| Formula | Symmetry | Case | experimental value | Method | Remark | Result |
|---|---|---|---|---|---|---|
| Al2B2N3P | P-6m2 | - | - | LDA | - | harmonic average of the effective mass of holes over crystal directions 0.199 m₀ |
| TlGaAs2 | P4/mmm | - | - | PET-MAD-S 1.6 (machine-learned potential) | - | volume per atom 23.2 Å³/atom |
| ZnGeTi₂O₆ | No. 146 | -3% isotropic strain within the (0001) plane | - | PBE | - | volume per atom 11.2 Å³/atom |
| W₂PtGa₅ | No. 123 | - | - | PET-OMat-S (machine-learned potential) | without LO-TO splitting | highest optical phonon frequency at Γ 197 1/cm |
| MgAgZnGe | F-43m | on the lattice of MgAgZnSn | - | PBEsol | - | density of states N(E) averaged over approximately E_F ± 0.2 eV 0.485 states/eV per atom; ⟨v_F⟩ 9.616 10⁵ m/s |
| W₆PtAl | No. 200 | - | - | EAM (force field) | - | Hill-averaged shear modulus G_H 126.1 GPa; E_VRH 329.2 GPa; elastic stiffness coefficient c11 510.4 GPa; elastic stiffness coefficient c12 167.8 GPa; elastic stiffness coefficient c44 102.5 GPa |
| CoNiGeSi | No. 6 | +2% isotropic strain within the (001) plane | - | PET-OMat-S (machine-learned potential) | - | volume per atom 12.9 Å³/atom |
| Mo₂ReS₆ | No. 8 | -4.5% isotropic strain within the (001) plane | - | LDA | - | calculated band gap E_g 0.00 eV |
| Cr₂SbTe | No. 187 | +1.2% isotropic strain within the (0001) plane | - | r2SCAN | - | volume per atom 22.6 Å³/atom |
| MnCo | No. 187 | constrained to the TiCo lattice | - | PBEsol | - | magnetic moment per atom 2.28 Bohr magnetons per atom |
| InAlSb₂ | No. 115 | +0.5% strain applied along the [100] axis | - | PET-MAD-S 1.6 (machine-learned potential) | without LO-TO splitting | highest optical phonon frequency at Γ 307 1/cm |
| GeSi₁₅ | No. 38 | +0.5% isotropic strain within the (010) plane | - | GFN1-xTB (tight binding) | - | harmonic average of the effective mass of holes over crystal directions 0.304 m₀; E_strain 0.564 meV atom⁻¹; mean biaxial stress (tension positive) 0.821 GPa |
| Hf2V2WMo | C2/m | - | - | PBE | - | ρ 11.85 g/cm3; average nearest-neighbor distance ⟨d_NN⟩ 2.768 angstrom; lattice parameter along the a axis 9.031 angstrom; lattice constant b 5.296 angstrom; cell length c 5.267 angstrom; β angle of the conventional unit cell 124.8 degrees |
| HfZr₂N₃ | No. 164 | - | - | r2SCAN | - | ρ 9.387 g/cm3; average nearest-neighbor distance ⟨d_NN⟩ 2.265 angstrom; lattice parameter along the a axis 3.224 angstrom; cell length c 15.84 angstrom; mean distance d_avg of the 6 nearest atoms from the Zr site 2.303 angstrom |
| L21 AuAgZn₂ | - | - | volume 15.60 Å³/atom (diffraction) | PBEsol | - | volume per atom 15.2 Å³/atom |
| La₄P₂O₃ | No. 187 | - | - | PBEsol | - | volume per atom 21.3 Å³/atom |
| Sc₃YB₂N₆ | No. 8 | - | - | PBE | - | calculated band gap E_g 2.09 eV |
| PbSi₅C₆ | No. 156 | - | - | PBEsol | - | elastic stiffness coefficient c44 116.3 GPa |
| Ge₅Si | No. 44 | - | - | PBEsol | - | wavenumber of the lowest-lying optical phonon at the Brillouin zone centre (negative if imaginary) 74.88 1/cm |
| HfTa₃Si₄ | No. 6 | - | - | PET-MAD-S 1.6 (machine-learned potential) | - | ΔE_f -0.59 eV/atom |
| Hf₂WMoN₄ | No. 12 | +2.4% strain applied along the [010] axis | - | r2SCAN | - | longest N–X distance (X = first-shell neighbor) 2.263 angstrom; mean transverse strain ε_trans -0.582 % |
| CrN | No. 225 | constrained to the NbN lattice | unstrained CrN (Fm-3m): ordered moment 2.4 μB (for Cr, in the orthorhombic phase below the Néel point, by neutron diffraction) | LAK | - | density of states N(E) averaged over approximately E_F ± 0.2 eV 0.047 states/eV per atom; spin polarisation in the vicinity of the Fermi level 90.46 %; maximum spin magnetic moment on a single atom 2.976 μ_B |
| Pb₂SnS₂Se | No. 44 | -3% isotropic strain within the (001) plane | - | PBEsol | - | lattice parameter along the a axis 4.048 angstrom; lattice constant b 5.747 angstrom; cell length c 12.85 angstrom; ρ 7.516 g/cm3; average nearest-neighbor distance ⟨d_NN⟩ 2.873 angstrom; shortest S–neighbor distance in the first coordination shell 2.868 angstrom |
| AgLiTaNbO₆ | No. 146 | - | - | PBE0@PBE | - | calculated min. direct gap 5.034 eV |
| antifluorite Mg₂Pb | - | under an applied pressure of 4 GPa | Mg2Pb (Fm-3m) at ambient pressure: volume 26.38 Å³/atom (293 K, diffraction) | EAM (force field) | - | volume per atom 27.5 Å³/atom |
| Sc2AlGaO6 | R3 | +1.2% biaxial strain in the (0001) plane | - | PBE | - | lattice parameter along the a axis 5.227 angstrom; cell length c 13.55 angstrom; ρ 4.391 g/cm3; average nearest-neighbor distance ⟨d_NN⟩ 1.966 angstrom; shortest O–neighbor distance in the first coordination shell 1.907 angstrom; longest O–X distance (X = first-shell neighbor) 2.205 angstrom |
| Mg3ZnGe2Si2N8 | P1 | - | - | r2SCAN | - | volume per atom 11.1 Å³/atom |
| CdCoAs₂O₇ | No. 15 | - | - | PBE+U | - | volume per atom 15.7 Å³/atom |
| Sn₂GeSi | No. 25 | +0.75% isotropic strain within the (001) plane | - | PBEsol | - | volume per atom 27.8 Å³/atom |
| CdCl2-type MnCl₂ | - | - | - | r2SCAN+rVV10 | not the ground state | volume per atom 22.6 Å³/atom |
| Sc5AlN6 | C2/m | - | - | PBEsol | - | mean distance d_avg of the 6 nearest atoms from the Al site 2.146 angstrom |
| AuIn₄ | No. 12 | - | - | PBEsol | - | ρ 9.049 g/cm3; average nearest-neighbor distance ⟨d_NN⟩ 2.931 angstrom; lattice parameter along the a axis 6.141 angstrom; lattice constant b 3.594 angstrom; cell length c 11.08 angstrom; β angle of the conventional unit cell 100.1 degrees |